Within MACE-MPA-0 (machine-learned potential), LiNaSO4 (space group I-4) (remark: without LO-TO splitting) is found to have a highest zone-center phonon of 1034 cm-1.

Sr6SSe3Te2 (space group C2/m) was studied in SevenNet-l3i5 (machine-learned potential) (remark: without LO-TO splitting), where its highest zone-center phonon equals 159 cm-1.

VFe5Cu2 (space group I4/mmm) was studied in SevenNet-0 (machine-learned potential) (remark: without LO-TO splitting), where its highest zone-center phonon equals 276 cm-1.

Zr3FeSe6 (space group R-3) was studied in PET-OMat-S (machine-learned potential) (remark: without LO-TO splitting), where its highest zone-center phonon equals 248 cm-1.

Within PET-MAD-S 1.6 (machine-learned potential), SrCdCu2As2 (space group P-3m1) (remark: without LO-TO splitting) is found to have a highest zone-center phonon of 196 cm-1.

Within PBEsol, HfTi2Si3 (space group P-1) (remark: without LO-TO splitting) is found to have a highest zone-center phonon of 475 cm-1.

Within HSE06, LuHfZr2N4 (space group P2/m) (remark: without LO-TO splitting) is found to have a highest zone-center phonon of 570 cm-1.

Within PET-OMat-S (machine-learned potential), Mn7Pb (space group Fm-3m) (remark: without LO-TO splitting) is found to have a highest zone-center phonon of 291 cm-1.

Ag3TlGa2Se6 (space group C2/m) was studied in PET-OMAD-S (machine-learned potential) (remark: without LO-TO splitting), where its highest zone-center phonon equals 182 cm-1.

Within r2SCAN, Sr3Al2Sn4 (space group C2/m) (remark: without LO-TO splitting) is found to have a highest zone-center phonon of 263 cm-1.

Within PET-MAD-S 1.6 (machine-learned potential), Na4AuI2Cl (space group P-1) (remark: without LO-TO splitting) is found to have a highest zone-center phonon of 214 cm-1.

Within PET-OMat-S (machine-learned potential), Zr3Ti2VNi2 (space group C2) (remark: without LO-TO splitting) is found to have a highest zone-center phonon of 277 cm-1.

Fe5Ni6Sn (space group C2/m) was studied in PBEsol (remark: without LO-TO splitting), where its highest zone-center phonon equals 322 cm-1.

C18H10F3NO6S4 (space group P-1) (at 3 GPa) was studied in r2SCAN+D3(BJ) (remark: without LO-TO splitting), where its highest zone-center phonon equals 3250 cm-1.

Sr2Mg2ZnAu3In4 (space group Cm) was studied in SevenNet-l3i5 (machine-learned potential) (remark: without LO-TO splitting), where its highest zone-center phonon equals 192 cm-1.

Within PET-OMat-S (machine-learned potential), Pt3CuAl4 (space group Pmmm) (remark: without LO-TO splitting) is found to have a highest zone-center phonon of 315 cm-1.

Within PBEsol, WAu4 (space group R-3m) (remark: without LO-TO splitting) is found to have a highest zone-center phonon of 169 cm-1.

Within SevenNet-0 (machine-learned potential), Ti6C5Se (space group C2/m) (remark: without LO-TO splitting) is found to have a highest zone-center phonon of 636 cm-1.

Within SevenNet-l3i5 (machine-learned potential), AuPbTeF (space group P4/nmm) (remark: without LO-TO splitting) is found to have a highest zone-center phonon of 181 cm-1.

Within PET-OMAD-S+D3(BJ) (machine-learned potential), CO2 (space group R-3c) (P = 1 GPa) (remark: without LO-TO splitting) is found to have a highest zone-center phonon of 2387 cm-1. Experiment gives CO2 (alpha-CO2 (cubic), Pa-3) a highest zone-centre phonon of 2344 cm⁻¹ (film, 65 K, infrared transmission spectroscopy).

Within PET-OMat-S (machine-learned potential), InB3N4 (space group Cm) (remark: without LO-TO splitting) is found to have a highest zone-center phonon of 1199 cm-1.

W2Ni (space group I4/mcm) was studied in PET-OMat-S (machine-learned potential) (remark: without LO-TO splitting), where its highest zone-center phonon equals 359 cm-1.

Within optB88-vdW, wurtzite CuH (remark: without LO-TO splitting) is found to have a highest zone-center phonon of 1088 cm-1.

La3AuO6 (space group P2/m) was studied in SevenNet-0+D3(BJ) (machine-learned potential) (remark: without LO-TO splitting), where its highest zone-center phonon equals 578 cm-1.